Calculated properties

formula	space group	case	theory	result	measured
RuAl2	Fddd	-	r2SCAN meta-GGA	lattice constant a 4.707 Å; lattice constant b 7.979 Å; lattice constant c 8.783 Å; density 6.244 g/cm³; mean distance to the nearest neighbour 2.570 Å; shortest distance from Ru to its first shell of neighbours 2.570 Å	a = 4.715 Å (on the paper's own axes), density = 6.206 g/cm³ (X-ray)
trigonal Y2N	P-3m1	-	HSE06 hybrid DFT	calculated band gap 0.00 eV	-
tetragonal GaNi2Zn	P4/mmm	-	DFT (PBEsol)	density of states within about 0.2 eV of the Fermi level 0.539 states/eV per atom; mean Fermi velocity 5.169 10⁵ m/s; shear modulus (Hill average) 39.17 GPa; Young's modulus (Hill average) 109.3 GPa; elastic constant C11 180.1 GPa; elastic constant C12 171.4 GPa	-
VFeSb	F-43m	-	PBEsol0	calculated band gap 2.07 eV	-
rhombohedral PbSrF4	R-3m	-	HSE12	calculated band gap 6.31 eV	-
trigonal ordered ZrSSe0.5Te0.5	P3m1	+1.5% isotropic strain within the (0001) plane	r2SCAN+D3(BJ)	volume 25.9 Å³/atom	-
tetragonal V3Te2	I4/mmm	-	DFT-LDA	lowest optical phonon at the zone centre (negative if imaginary) 43.31 cm⁻¹	-
trigonal TiWHfN3	P-3m1	-	HSEsol	density of states within about 0.4 eV of the Fermi level 0.352 states/eV per atom	-